First-principles data

Crystal & Space group & Case & Theory & Result & measured \\
\hline
ordered K0.5Na0.5 & Pm-3m, No. 221 & - & PBE & near-Fermi-level density of states (DOS, window half-width ≈ 0.4 eV) 0.606 states/eV per atom; G_VRH 2.05 GPa; E_Hill 5.43 GPa; alloy formation energy referenced to the Im-3m phases of sodium and potassium 18.36 meV/atom; ν_VRH 0.321; longitudinal wave velocity of the polycrystalline aggregate 2.852 km/s & - \\
fcc Ru & - & - & r2SCAN & near-Fermi-level density of states (DOS, window half-width ≈ 0.4 eV) 1.059 states/eV per atom & - \\
ordered Ta0.5Nb0.5N & P-6m2, No. 187 & superlattice with 1/1 periodicity & rSCAN & near-Fermi-level density of states (DOS, window half-width ≈ 0.4 eV) 0.073 states/eV per atom & - \\
NiSi2 & Fm-3m & - & PBE & near-Fermi-level density of states (DOS, window half-width ≈ 0.4 eV) 0.270 states/eV per atom & - \\
A15 SnTa3 & - & - & MS2 & near-Fermi-level density of states (DOS, window half-width ≈ 0.4 eV) 1.001 states/eV per atom & - \\
H2LiNi & P4/mmm, No. 123 & - & PBEsol & near-Fermi-level density of states (DOS, window half-width ≈ 0.4 eV) 0.211 states/eV per atom; G_VRH 71.92 GPa; E_Hill 179.7 GPa; Γ-point frequency of the computational cell's topmost phonon branch 1253 cm-1; alloy formation enthalpy from the Fm-3m parent compounds NiH and LiH 5.833 meV/atom; ν_VRH 0.249 & - \\
LiLa & P4/mmm & - & PBEsol & near-Fermi-level density of states (DOS, window half-width ≈ 0.4 eV) 1.322 states/eV per atom; G_VRH 11.70 GPa; E_Hill 30.35 GPa; Γ-point frequency of the computational cell's topmost phonon branch 320.2 cm-1; ν_VRH 0.297; longitudinal wave velocity of the polycrystalline aggregate 3.049 km/s & - \\
bcc W & - & - & PBEsol & near-Fermi-level density of states (DOS, window half-width ≈ 0.4 eV) 0.483 states/eV per atom; G_VRH 156.5 GPa; E_Hill 404.7 GPa; elastic stiffness c11 546.2 GPa; elastic stiffness c12 215.2 GPa; elastic stiffness c44 150.8 GPa & shear modulus = 161 GPa (bcc), Young's modulus = 411 GPa (fiber), C11 = 501 GPa (bcc), C12 = 205.1 GPa (295 K, ultrasonic interferometry), C44 = 160.83 GPa (cubic, single crystal, 297 K) \\
AlB2-type B2Ta & P6/mmm, No. 191 & - & PBEsol & near-Fermi-level density of states (DOS, window half-width ≈ 0.4 eV) 0.320 states/eV per atom; G_VRH 213.2 GPa; E_Hill 523.3 GPa; elastic stiffness c11 628.5 GPa; elastic stiffness c12 147.4 GPa; elastic stiffness c13 212.3 GPa & shear modulus = 228 GPa (powder), Young's modulus = 478 GPa (ceramic, 298 K, extrapolated to zero porosity) \\
AuMo3 & Fm-3m, No. 225 & - & LDA & near-Fermi-level density of states (DOS, window half-width ≈ 0.4 eV) 1.136 states/eV per atom & - \\
B2 RuZr & Pm-3m, No. 221 & - & SCAN & near-Fermi-level density of states (DOS, window half-width ≈ 0.4 eV) 0.301 states/eV per atom & - \\
CsCl-type IrY & - & - & revTPSS & near-Fermi-level density of states (DOS, window half-width ≈ 0.4 eV) 0.398 states/eV per atom & - \\
CuRh & P4/mmm, No. 123 & - & AM05 & near-Fermi-level density of states (DOS, window half-width ≈ 0.4 eV) 1.428 states/eV per atom; alloy formation energy referenced to the Fm-3m phases of rhodium and copper 194.1 meV/atom & - \\
B1 LaP & - & - & TPSS & near-Fermi-level density of states (DOS, window half-width ≈ 0.4 eV) 0.135 states/eV per atom & - \\
fcc Ir & Fm-3m & - & BLYP & near-Fermi-level density of states (DOS, window half-width ≈ 0.4 eV) 1.115 states/eV per atom & - \\
L12 Al3Sc & - & - & PBE & near-Fermi-level density of states (DOS, window half-width ≈ 0.4 eV) 0.338 states/eV per atom; G_VRH 70.20 GPa; E_Hill 165.9 GPa; elastic stiffness c11 179.8 GPa; elastic stiffness c12 40.40 GPa; elastic stiffness c44 70.53 GPa & shear modulus = 68.4 GPa (polycrystal, ultrasonic pulse echo), Young's modulus = 166 GPa (L1_2, 298 K) \\
CNb2 & P-3m1, No. 164 & - & r2SCAN & near-Fermi-level density of states (DOS, window half-width ≈ 0.4 eV) 0.414 states/eV per atom; Drude plasma energy ħω_p averaged over directions 3.105 eV; intraband plasma frequency ω_p (E ∥ ab) 3.006 eV; c-axis Drude plasma frequency 3.294 eV; product of resistivity and electron mean free path, averaged over directions 25.60 10⁻¹⁶ Ω m²; basal-plane resistivity scaling figure of merit (ρ_0λ) 27.15 10⁻¹⁶ Ω m² & - \\
AgAuMg2 & P4/mmm, No. 123 & - & TPSS & near-Fermi-level density of states (DOS, window half-width ≈ 0.4 eV) 0.292 states/eV per atom & - \\
face-centered cubic Rh & - & - & PBEsol & near-Fermi-level density of states (DOS, window half-width ≈ 0.4 eV) 1.357 states/eV per atom; G_VRH 174.5 GPa; E_Hill 437.8 GPa; elastic stiffness c11 473.1 GPa; elastic stiffness c12 209.5 GPa; elastic stiffness c44 210.5 GPa & shear modulus = 153 GPa, Young's modulus = 378 GPa (fcc, 293 K, dynamic), C11 = 413 GPa (single crystal), C12 = 194 GPa (single crystal), C44 = 184.1 GPa (single crystal, 300 K) \\
AlB2-type B2Zr & P6/mmm, No. 191 & - & PBE & near-Fermi-level density of states (DOS, window half-width ≈ 0.4 eV) 0.102 states/eV per atom & - \\
hexagonal B2Mg & - & - & PBEsol & near-Fermi-level density of states (DOS, window half-width ≈ 0.4 eV) 0.226 states/eV per atom; G_VRH 124.4 GPa; E_Hill 293.1 GPa; elastic stiffness c11 434.6 GPa; elastic stiffness c12 65.65 GPa; elastic stiffness c13 32.45 GPa & shear modulus = 115.6 GPa (polycrystal, 295 K, resonant ultrasound spectroscopy), Young's modulus = 385 GPa (single crystal, 60 mN load, inclusion grains in sintered sample, nanoindentation) \\
B6MgY2 & R-3m, No. 166 & - & LDA & near-Fermi-level density of states (DOS, window half-width ≈ 0.4 eV) 0.316 states/eV per atom & - \\
YTl & R-3m & - & WC & near-Fermi-level density of states (DOS, window half-width ≈ 0.4 eV) 0.663 states/eV per atom & - \\
Ba2Hg3Sr & P-3m1, No. 164 & - & PBEsol & near-Fermi-level density of states (DOS, window half-width ≈ 0.4 eV) 0.704 states/eV per atom; alloy formation enthalpy from the Pm-3m parent compounds SrHg and BaHg 2.254 meV/atom; G_VRH 16.34 GPa; E_Hill 41.48 GPa; Γ-point frequency of the computational cell's topmost phonon branch 93.68 cm-1; ν_VRH 0.270 & - \\